Calculated properties

TiV$_{5}$ (space group Cmmm, No. 65), (100) face, film thickness 4.3 Å by PBEsol → computed band gap 0.0 eV
TaPt (space group Cmcm, No. 63) by MACE-MPA-0 (machine-learned potential) → formation energy -0.6 eV per atom
Ni$_{2}$Si (space group Pmmn, No. 59), (010) face, film thickness 3.8 Å by HSEsol (remark: doubtful: it includes the strain energy of another functional's geometry) → surface energy 2.4 J/m²
ordered Rb$_{0.5}$K$_{0.5}$ZnP (space group P$\bar{3}$m1, No. 164), (11$\bar{2}$0) face, film thickness 4.0 Å by LDA → ionization energy 3.0 eV
MgPbS2 (space group C2/m), (100) surface, 22.5 Å film by mBEEF (remark: doubtful: it includes the strain energy of another functional's geometry) → surface energy 0.1 J/m²
La$_{4}$GaSb (space group C2/c, No. 15) by PBEsol → elastic Debye temperature 188.8 K
β-SeO2 (space group Pmc21), Fe substituting for Se (site 1 of 2), 12.5% Fe by r2SCAN+rVV10 → net spin moment of the cell 4 μB, largest spin moment on one atom 3.402 μB
Sr4RhAg (space group C2/c), (110) surface, 14.3 Å film by PBEsol → density of states within about 0.2 eV of the Fermi level 0.651 states/eV per atom
Mg$_{2}$SiO$_{4}$ (space group Fddd, No. 70) by HSE06 → volume 10 Å³ per atom; vs experiment: Mg2SiO4 (Pnma): volume = 10.31 Å³/atom (77 K, diffraction)
VTaNbC$_{3}$ (space group I4mm, No. 107), (110) face, film thickness 4.4 Å by r2SCAN → surface energy 1.7 J/m²
(11-20)-oriented La2FeSnO6 surface (space group R-3), slab thickness = 5.8 Å by HSEsol (remark: not the ground state) → largest spin moment on one atom 3.906 μB
Zn3Cd2HgTe6 (space group Cm) by r2SCAN → volume 32 Å³ per atom